Sc4O3 [I4/mmm] by OFR2 => average volume per atom 12.6 Å³/atom
Sc2FeVO6 [R3] by DFT-r2SCAN => spin polarization around the Fermi energy -11.49 %, maximum spin magnetic moment on a single atom 3.964 μ_B
MnFe6Ge6 [P6/mmm], +2% strain along the [11-20] axis, no transverse cell relaxation by SevenNet-l3i5 (machine-learned potential) => strain energy 3.421 meV/atom, uniaxial tensile stress (negative in compression) 3.953 GPa
BaPbTa2O6 [P4/mmm], +2% biaxial strain in the (001) plane, other dimensions held by DFT-r2SCAN => mean nearest-neighbour distance 2.229 Å, min. Ta–1NN distance 2.032 Å, maximum first-shell bond length around tantalum 2.077 Å
Y2AgCd [P4/mmm], (001)-plane biaxial strain: +2.4% by DFT-HSE06 => DOS near EF (about ±0.2 eV) 0.529 states/eV per atom, average band velocity magnitude at EF 6.159 10⁵ m/s
TiZrTaSe6 [P3m1], +3% biaxial strain in the (0001) plane by r²SCAN+rVV10 => DOS near EF (about ±0.2 eV) 0.412 states/eV per atom, strain energy 18.13 meV/atom, mean in-plane stress σ∥ (positive = tensile) 3.998 GPa
BaZrO3 [I4/mcm], +4.5% [100]/[001] shear strain by DD-r²SCANH => computed smallest valence-to-conduction band gap at the same k-point 5.433 eV, median photon energy hν for optical transitions 10.72 eV; vs experimental value: unstrained BaZrO3 (cubic perovskite, Pm-3m): smallest direct gap 4.86 eV (UV-visible transmittance)
Zn3Cd3SSe5 [P3m1] by MGGAC => computed bandgap energy 1.85 eV
PtNi3Al4 [Im-3m] by DFT (LDA) => average volume per atom 12.1 Å³/atom
Fe3Zn2Sn [P-3m1] by DFT-PBEsol => DOS near EF (about ±0.2 eV) 1.256 states/eV per atom, spin polarization around the Fermi energy -57.11 %, maximum spin magnetic moment on a single atom 2.053 μ_B
HfW2O8 [P-3m1] by HSEsol => computed bandgap energy 5.01 eV
RuCo2Ni2Si10 [R3m] by DFT-r2SCAN => DOS near EF (about ±0.4 eV) 0.253 states/eV per atom
Ba2HfSTe2Se [Immm] by PET-MAD-S 1.6 (machine-learned potential) => ΔHf -1.98 eV per atom
ZrTiGe2O8 [I-4], +2.4% biaxial strain in the (001) plane by mBJ => hole conductivity effective mass (directional harmonic mean) 1.121 m_e
MoW3Co8 [P-4m2] by DFT-PBEsol => average volume per atom 11.6 Å³/atom
ZrAu2Al [Fm-3m] by DFT-HSE06 => average volume per atom 18.0 Å³/atom
BaCaMnO4 [I4mm], +1% axial strain in the [001] direction by r²SCANh => maximum spin magnetic moment on a single atom 2.644 μ_B
CI4 [I-42m], +0.8% axial strain in the [110] direction by PET-MAD-S 1.6+D3(BJ) (machine-learned potential) => average volume per atom 36.8 Å³/atom
BaMg2Si2O7 [C2/c], -1% axial strain in the [100] direction by DFT-HSE06 (remark: doubtful) => hole conductivity effective mass (directional harmonic mean) 5.157 m_e
Cr13Sn3 [Pm-3m] by DFT-PBEsol (remark: doubtful) => DOS near EF (about ±0.4 eV) 0.740 states/eV per atom, spin polarization around the Fermi energy -42.47 %, maximum spin magnetic moment on a single atom 2.380 μ_B
CoNiAl2 [I4/mmm] by DFT-r2SCAN => DOS near EF (about ±0.2 eV) 0.664 states/eV per atom
Au2CdSiSe4 [I-42m] by MS0 => average volume per atom 24.9 Å³/atom
SO3 [P-42_1c], pressure: 2 GPa by r²SCAN+D3(BJ) => conduction-band effective mass 0.75 m_e
C2H6Cl5SeTa [Cmc2_1], (001)-plane biaxial strain: -2% by SG4 => computed bandgap energy 2.24 eV
ZrCoNi2Al4 [P4/mmm] by RPA@r²SCAN => ΔHf -0.45 eV per atom
Ca2V3O8 [C2/m], (001)-plane biaxial strain: +1.5%, cell clamped out of plane by DFT (LDA) => DOS near EF (about ±0.4 eV) 0.422 states/eV per atom, spin polarization around the Fermi energy 96.26 %, maximum spin magnetic moment on a single atom 1.104 μ_B
C31H19N3 [Cc] by rVV10 => computed bandgap energy 2.22 eV
CoNi3Si8 [Cmmm], (010)-plane biaxial strain: +2.25% by LAK => DOS near EF (about ±0.4 eV) 0.163 states/eV per atom
Mn2Cu3Al [P4mm] by DFT-PBEsol => average volume per atom 12.3 Å³/atom
antiperovskite Sr3SnO [Pm-3m], (001)-plane biaxial strain: -2% by DFT-r2SCAN => density ρ 4.972 g cm⁻³, mean nearest-neighbour distance 2.750 Å, min. Sn–1NN distance 3.571 Å, maximum first-shell bond length around tin 3.627 Å, εzz (z normal to the (001) plane) 1.042 %; vs experimental value: unstrained Sr3SnO (perovskite type, Pm-3m): density 4.78 g/cm³
AgC4P3 [Ima2] by HSE06+D3(BJ) => absorption edge at α = 10 μm⁻¹ 0.988 eV, R(589 nm) 31.02 %, refractive index at 589 nm 2.296, k at 589 nm 1.565, refractive index at 193 nm 1.233, k at 193 nm 0.784
TiNbAl6 [Cmme], pressure: 4 GPa by DFT-PBEsol => R(589 nm) 50.86 %, refractive index at 589 nm 4.437, k at 589 nm 2.561, refractive index at 193 nm 1.036, k at 193 nm 3.247